First-principles data

According to r2SCAN+rVV10, orthorhombic RuSb(210) surface in Pnma, orthorhombic has a workfunction of 4.8 eV.

At the r2SCANh level, tetragonal MgN5Ti4 in I4/m, tetragonal shows a net magnetic moment μ of 0.0 μB/atom.

According to the tool for HSE06 with many-body dispersion, rhombohedral dibismuth tritelluride in R-3m, rhombohedral (scheme: MBD-FI, parts: layers) has an exfoliation energy (HSE06, no vdW correction) of -0.2 meV Å⁻².

At the r²SCAN level, CaMoN2 in Pnma (no spin) shows an enthalpy of formation of -1.0 eV per atom.

At the ensemble Monte Carlo (on r2SCAN's valleys corrected by HSE06) level, rhombohedral AlCdSbTe in R3m, rhombohedral (bands: hse06, direction: fastest, kelvin: 300, field: 100, length: 50) shows an electron peak velocity v_peak of 0.73 10⁷ cm/s, a field required for 90% of maximum electron velocity of 41 kV/cm, a drop in electron drift velocity from its peak to its value at twice the peak field of 6 %, a v_drift (electrons, F = 100 kV/cm) of 0.72 10⁷ cm/s, a mean electron energy ⟨E⟩ (F = 100 kV/cm) of 0.296 eV and an electron v_avg from x = 0 to 50 nm under an applied field of 100 kV/cm of 1.29 10⁷ cm/s.

According to r2SCAN+rVV10, InGa2Te3 in C2/m has a net magnetic moment μ of 0.0 μB/atom.

According to the study of a defect (r2SCAN, against HSE06's band edges), Cu at an interstitial site (Cu_i) in 10H-carborundum in P3m1, trigonal has a defect formation energy (DFE) with E_F at the center of the band gap, under defect-favoring growth conditions of 4.63 eV and an interstitial incorporation energy of copper from its elemental phase, with the Fermi level at the centre of the band gap of 4.63 eV.

According to r²SCAN, monoclinic LuMoO4 in C2/c, monoclinic has a formation energy of a surface O vacancy of 5.09 eV.

At the r²SCAN level, hexagonal GaHf4N2 in P63/mmc, hexagonal shows a shear modulus G of 111 GPa and a Young modulus of 276 GPa.

At the r²SCAN level, monoclinic Er2FeSi2(20-1) surface in C2/m, monoclinic shows a workfunction of 2.8 eV.

According to r²SCAN, monoclinic Bi2Ca2O5(100) surface in P21/m, monoclinic has an ionization energy of 5.2 eV.

At the r²SCAN level, the (201) surface of CoRu2B2 in P4/mbm shows a workfunction of 5.2 eV.

At the r²SCAN level, orthorhombic cobalt monoboride(210) surface in Pnma, orthorhombic (remark: on (210), O next to B and Co, H to Co) shows an adsorption energy ΔE_ads of H2O dissociated into neighboring fragments, calculated with r2SCAN of -0.63 eV.

According to r2SCAN+rVV10, rhombohedral titanium disulphide in R3m, rhombohedral has a theoretical bandgap of 0.1 eV. As measured, TiS2 (P-3m1) has a band gap of 0.3 eV (give or take 0.1, an indirect gap, at an unstated temperature, by angle-resolved photoemission, on a nearly stoichiometric sample).

At the the study of doping limits (r2SCAN, against HSE06's band edges) level, Ca3Ir(CN)3 in P63/m shows a depth of the n-type pinning level below the bottom of the conduction band of 0.176 eV and an E_F − E_V at the p-type doping limit of 1.06 eV.

At the HSE06 level, orthorhombic Ca5In2Sb6 in Pbam, orthorhombic shows a theoretical minimum direct band gap of 0.63 eV and a theoretical energy gap including spin-orbit interaction of 0.54 eV. In the lab, it shows a band gap of 0.64 eV (orthorhombic) and an optical gap of 0.64 eV (Ca5Ga2As6 type, optical absorption).

At the r²SCAN level, O at an interstitial site (O_i) in tetragonal AlGa2Ge5Ti4 in I-4m2, tetragonal shows an O binding energy (one added atom) of 2.37 eV, a ΔV_rel(O_i) of 10.4 Å3 and a change in total magnetization of the cell upon insertion of one O atom of 0.00 μB.

According to r²SCAN, orthorhombic B2C6Ca in Fmm2, orthorhombic has a shear modulus G of 89 GPa and a Young modulus of 220 GPa.

At the r2SCAN+rVV10 level, tetragonal AlCuGeTe4 in I-4, tetragonal shows a net magnetic moment μ of 0.0 μB/atom.

According to r²SCAN, monoclinic B2Eu3O6 in C2/c, monoclinic has a cell volume per atom of 13 Å3/atom. In the lab, B2Eu3O6 (R-3c) shows a volume of 13.54 Å³/atom (diffraction).

At the HSE06 level, rhombohedral CuS3Sb in R-3, rhombohedral shows a net magnetic moment μ of 0.0 μB/atom.

At the revTPSS level, hexagonal Al5Co2 in P63/mmc, hexagonal shows a theoretical bandgap of 0.0 eV.

According to RPBE, tetragonal Cu3Pd4Si(100) surface in I4/mmm, tetragonal has an energy of hydrogen adsorption with the revised Perdew–Burke–Ernzerhof (RPBE) functional of -0.16 eV, an OH adsorption energy (RPBE) of -0.07 eV and a RPBE adsorption energy of H relative to that of OH of -0.09 eV.

According to r²SCAN, V3MoO6 in R3 has a shear modulus G of 88 GPa and a Young modulus of 232 GPa.